Computed values

trigonal BaCu2MgP2 (No. 164), -0.5% biaxial strain in the (11-20) plane
functional: PET-MAD-S 1.6 (machine-learned potential)
lowest optical phonon at the zone centre (negative if imaginary): 88.99 cm⁻¹

α-Ga2O3, +1.5% uniaxial strain along [1-100]
functional: DFT-r2SCAN
lowest optical phonon at the zone centre (negative if imaginary): 155.2 cm⁻¹
mean electronic relative permittivity: 4.028
long-wavelength refractive index (mean over directions): 2.007
observed: Ga2O3 (R-3c): refractive index 2.01 (film, 269 nm, at 633 nm, spectroscopic ellipsometry); unstrained Ga2O3 (α, corundum, R-3c): electronic permittivity 3.69

rhombohedral Bi2O4Sr (No. 166), +4.5% uniaxial strain along [11-20]
functional: CHGNet 0.3.0+D3(BJ) (machine-learned potential)
lowest optical phonon at the zone centre (negative if imaginary): 40.98 cm⁻¹

monoclinic S8Sn2WZr (No. 12)
functional: DFT-r2SCAN
lowest optical phonon at the zone centre (negative if imaginary): -64.67 cm⁻¹

monoclinic BiCu3Te4 (No. 12)
functional: DFT-PBEsol
lowest optical phonon at the zone centre (negative if imaginary): 19.97 cm⁻¹

ScInN2 (R-3m), at 10 GPa
functional: DFT-r2SCAN
lowest optical phonon at the zone centre (negative if imaginary): 157.1 cm⁻¹
mean lattice thermal conductivity at 300 K: 22.13 W/(m K)
lattice thermal conductivity across the c axis at 300 K: 23.12 W/(m K)
lattice thermal conductivity along the c axis at 300 K: 20.14 W/(m K)
mean lattice thermal conductivity at 300 K with a single isotope of each element: 22.16 W/(m K)

CaO (P63/mmc)
functional: DFT-PBEsol
lowest optical phonon at the zone centre (negative if imaginary): 181.5 cm⁻¹

monoclinic CdFO2Sb (No. 11), -0.5% biaxial strain in the (100) plane
functional: rVV10
lowest optical phonon at the zone centre (negative if imaginary): -31.84 cm⁻¹

LuGaB2O6 (R-3)
functional: DFT-PBEsol
lowest optical phonon at the zone centre (negative if imaginary): 128.1 cm⁻¹
mean electronic relative permittivity: 3.624
mean lattice thermal conductivity at 300 K: 8.832 W/(m K)
lattice thermal conductivity across the c axis at 300 K: 8.998 W/(m K)
lattice thermal conductivity along the c axis at 300 K: 8.500 W/(m K)
mean lattice thermal conductivity at 300 K with a single isotope of each element: 8.915 W/(m K)

CaAuZn2Si (I4mm), -2.4% uniaxial strain along [100]
functional: DFT-HSE06
lowest optical phonon at the zone centre (negative if imaginary): 91.80 cm⁻¹

monoclinic MgPb2S4Sn (No. 10)
functional: DFT-r2SCAN
lowest optical phonon at the zone centre (negative if imaginary): 29.93 cm⁻¹

tetragonal CuIr2Zn (No. 99), +1.5% uniaxial strain along [100]
functional: MACE-MPA-0 (machine-learned potential)
lowest optical phonon at the zone centre (negative if imaginary): 106.1 cm⁻¹